Computed values

Formula & Space group & System & Functional & Remark & Result & expt. \\
\hline
ZrNbF$_{6}$ & Fm$\bar{3}$m & Ta$_{\mathrm{Zr}}$, on 1 of 4 sublattice sites & DFT-r2SCAN & - & energy of substitution 3.92 eV & - \\
GaAl$_{2}$P$_{3}$ & P3m1 & (11$\bar{2}$0) slab, t$_{film}$ = 9.7 Å & HSE06@PBE & - & calculated minimum direct band gap 1.888 eV & - \\
Zn$_{2}$HfGeO$_{6}$ & R3 & - & DFT-PBEsol & doubtful & harmonic average of the effective mass of holes over crystal directions 3.413 m_0 & - \\
SrBi3 & Pm-3m & (111) surface, 8.6 Å film & revPBE+D3(BJ) & doubtful: it includes the strain energy of another functional's geometry & surface energy per unit area 0.77 J m⁻² & - \\
hexagonal Eu$_{2}$O$_{3}$ & - & - & DFT-PBE & - & formation energy per atom -2.89 eV/atom & Eu2O3 (Ia-3): formation enthalpy -1651.4 kJ/mol (298 K) \\
cubic SrSi$_{2}$ & - & (001) slab, t$_{film}$ = 8.1 Å & revTPSS & doubtful: it includes the strain energy of another functional's geometry & surface energy per unit area 0.91 J m⁻² & - \\
PtSSe & - & neutral S$_{\mathrm{Pt}}$ in a sheet, 36-atom simulation cell, with respect to the elemental phases & DFT-PBEsol & - & ΔE$_{f}$ 2.02 eV & - \\
PtGe$_{2}$ & Pnnm & - & rev-vdW-DF2 & - & D(E) averaged from about 0.2 eV below to about 0.2 eV above E$_{F}$ 0.377 states/eV per atom & - \\
TaWN2 & Pmm2 & F substituting for N (next to 4 Ta and 2 W), 12.5% F & DFT-PBEsol & doubtful: the result may have an error that comes from the set-up or the analysis & average distance from the dopant site to its 6 nearest neighbors 2.232 Å & - \\
ordered Hf$_{0.5}$Zr$_{0.5}$O$_{2}$ & P$\bar{4}$2$_{1}$m & (001) slab, t$_{film}$ = 19.3 Å & DFT-PBEsol & - & IP 5.64 eV & - \\
KNaSe & Pnma & - & DFT-r2SCAN & - & calculated bandgap 2.63 eV & - \\
Ru2CoCuAl8 & P4/mmm & - & PET-OMat-S (machine-learned potential) & doubtful: the cell and its end members may not have kept one structure & excess enthalpy over a mechanical mixture of I422 RuCuAl$_{4}$ and I422 RuCoAl$_{4}$ -5.413 meV atom⁻¹ & - \\
W & Im-3m & (110) surface, 11.2 Å film & SCAN & - & E$_{vac}$ − E$_{F}$ 4.87 eV & work function 5.22 eV (bcc, (110) face) \\
Ga2TeSe & R3m & sheet, 1 layer & DFT (LDA) & doubtful: it includes the strain energy of another functional's geometry & formation energy per atom -0.35 eV/atom & - \\
TaMoSSe$_{3}$ & P3m1 & neutral H$_{\mathrm{i}}$, supercell size: 24 atoms & DFT-PBE & - & D(E) averaged from about 0.4 eV below to about 0.4 eV above E$_{F}$ 0.262 states/eV per atom & - \\
α-TiCl$_{3}$ & - & 2D form, 2 monolayers & DFT (LDA) & - & magnetic moment 0.25 μB per atom & - \\
AlCu & R$\bar{3}$m & - & DFT-PBEsol & - & D(E) averaged from about 0.2 eV below to about 0.2 eV above E$_{F}$ 0.312 states/eV per atom; mean Fermi velocity ⟨v$_{F}$⟩ 9.845 10⁵ m/s & - \\
tetragonal rutile SnO$_{2}$ & - & - & HSE06@PBE & - & calculated minimum direct band gap 2.475 eV & band gap 3.6 eV (n-type) \\
CoPtCu & P3m1 & Ru substituting for Co, 11.1% Ru & DFT-PBEsol & - & lattice constant a 2.642 Å; length of lattice vector c 6.305 Å; average distance from the dopant site to its 12 nearest neighbors 2.624 Å; atomic volume change ΔΩ/Ω$_{0}$ 0.865 % & - \\
KNbS$_{3}$ & R3m & - & MS2 & - & mean atomic volume 23.9 Å³ per atom & - \\
MoReS$_{4}$ & Cm & 2D form, 1-layer-thick film & PBE+D3(BJ) & - & cleaving energy 0.58 J m⁻² & - \\
Mg4Cd2SSe2Te3 & Cm & - & GLLB-SC & - & effective mass of electrons 0.25 m_0 & - \\
In$_{2}$Ga$_{3}$BN$_{6}$ & P$\bar{6}$ & - & DFT (LDA) & doubtful: it includes the strain energy of another functional's geometry & excess enthalpy over a mechanical mixture of P63/mcm InB$_{2}$N$_{3}$ and P63/mcm InGa$_{2}$N$_{3}$ 98.50 meV atom⁻¹ & - \\
In$_{4}$P$_{2}$AsSb & P1 & Ge$_{\mathrm{Sb}}$, on 1 of 4 sublattice sites & PET-OMat-S (machine-learned potential) & - & energy of substitution 0.63 eV & - \\